Simulation summary

In experiments on unstrained InAs (zinc blende, F-43m), the highest zone-centre phonon is 217.3 cm⁻¹ (300 K, Raman). SevenNet-l3i5 (machine-learned potential) predicts that InAs (indium monoarsenide) (biaxial ε_∥ = +1.5%, (110) plane) (remark: without LO-TO splitting) has a top zone-centre optical mode of 196 1/cm. PET-OMat-S+D3(BJ) (machine-learned potential) gives Al6Se5S [Cm] (remark: without LO-TO splitting) a top zone-centre optical mode of 461 1/cm. PET-OMat-S (machine-learned potential) gives ZrSi2CGe2 [P3m1, No. 156] (remark: without LO-TO splitting) a top zone-centre optical mode of 688 1/cm. DFT-PBEsol predicts that MoAg [Cmmm, No. 65] ([010], [100] shear strain component = +1.5%) (remark: without LO-TO splitting) has a top zone-centre optical mode of 211 1/cm.